DFT results

BaCdSeTe (space group R3m), on the lattice of BaSrSeTe by LDA -> computed direct gap Eg,dir 0.862 eV
AlTiTaO6 (space group P42nm) by DD-r2SCANH -> computed direct gap Eg,dir 4.001 eV
AlGaSb2O8 (space group Cm) by MACE-MPA-0 (machine-learned potential) -> polycrystalline shear modulus in the Voigt-Reuss-Hill approximation 64.32 GPa, aggregate Young's modulus Y (VRH) 169.6 GPa, Poisson's ratio from the Hill-averaged bulk and shear moduli 0.318, polycrystalline longitudinal sound velocity 6.818 km/s, transverse acoustic velocity vT in polycrystalline form 3.520 km/s, Debye characteristic temperature from elastic data 505.8 K
Ba2LaAcO4Br2 (space group Amm2), on the lattice of Ba2LaAcO4I2 by PBEsol -> median energy of optical excitations 7.593 eV
CsK5As2 (space group P3m1) by r2SCAN -> atomic volume 39.2 Å3/atom
LuCuO3 (space group Pbcm) by PBEsol -> strong-absorption onset (α = 10 μm⁻¹) 1.277 eV, reflectivity R(λ = 589 nm) 33.19 %, real part of the complex refractive index at 589 nm 2.286, Im(ñ) at 589 nm 1.700, real part of the complex refractive index at 193 nm 2.148, Im(ñ) at 193 nm 0.680
Mg2CuAlTe4 (space group I-42m) by r2SCAN -> K0 45 GPa
Y3C (space group R-3m), at 1.5 GPa by MACE-MPA-0 (machine-learned potential) -> atomic volume 25.2 Å3/atom
Hf2MoGa2 (space group P4/mbm) by r2SCAN -> electronic DOS in a window of about ±0.2 eV centered on the Fermi energy 0.511 states/eV per atom
Ti2CrCN2 (space group Fmm2), at 8 GPa by HSE06 -> magnetization M 0.00 Bohr magnetons per atom
C9H5N (space group P-1), +1.5% biaxial strain in the (001) plane by rVV10 -> computed direct gap Eg,dir 2.870 eV
vacancy-ordered double perovskite rubidium hexachloroplatinate(IV), -0.5% biaxial strain in the (001) plane by vdW-DF2 -> computed direct gap Eg,dir 1.344 eV
Ga2SiSe (space group Pmm2) by r2SCAN-L -> atomic volume 23.3 Å3/atom
ZrSc5AlAs2 (space group Amm2) by HSE06 -> electronic DOS in a window of about ±0.2 eV centered on the Fermi energy 0.619 states/eV per atom
CoInRu4 (space group Pm) by r2SCAN -> electronic DOS in a window of about ±0.2 eV centered on the Fermi energy 1.034 states/eV per atom, spin polarization near EF -5.10 %, largest single-site spin moment (m_max) 1.681 μ_B
Pb6CdSTe6 (space group R3m) by r2SCAN -> atomic volume 32.6 Å3/atom
Cu3PTe4 (space group P-43m) by MACE-MPA-0 (machine-learned potential) (remark: without LO-TO splitting) -> highest phonon wavenumber at q = 0 (without LO–TO splitting) 232 cm⁻¹
HfTi2Cu (space group P4/mmm) by PBEsol -> ΔEf -0.04 eV per atom
C10H4N2S2 (space group P21/c), +3% biaxial strain in the (010) plane, other dimensions held by DD-r2SCANH -> computed band gap Eg 3.95 eV
In2B4AsPSb4 (space group Cm) by PET-OMAD-S (machine-learned potential) -> polycrystalline shear modulus in the Voigt-Reuss-Hill approximation 26.05 GPa, aggregate Young's modulus Y (VRH) 67.40 GPa, Poisson's ratio from the Hill-averaged bulk and shear moduli 0.294, polycrystalline longitudinal sound velocity 3.883 km/s, transverse acoustic velocity vT in polycrystalline form 2.098 km/s, Debye characteristic temperature from elastic data 255.8 K
Sr2Zn3Cd5 (space group P-4m2) by BEEF-vdW -> computed band gap Eg 0.00 eV
C4N5S3 (space group P-1), +1% biaxial strain in the (100) plane by r2SCAN+D3(BJ) -> length of lattice vector a 4.117 Å, b-axis length 8.487 Å, c 10.01 Å, density 2.169 g/cm3, mean nearest-neighbour distance 1.427 Å, shortest center-to-vertex distance in the S coordination polyhedron 1.619 Å; vs expt.: C4N5S3 (P-1): a = 4.446, b = 8.407, c = 9.671 Å (single crystal, 293 K, single-crystal X-ray diffraction, on the paper's own axes)
Ir4HgTl3 (space group P4/mmm) by HSE06 (remark: doubtful: it includes the strain energy of another functional's geometry) -> ΔEf 0.47 eV per atom
Ga4AlAs3Sb2 (space group Imm2) by r2SCAN0 -> computed band gap Eg 1.76 eV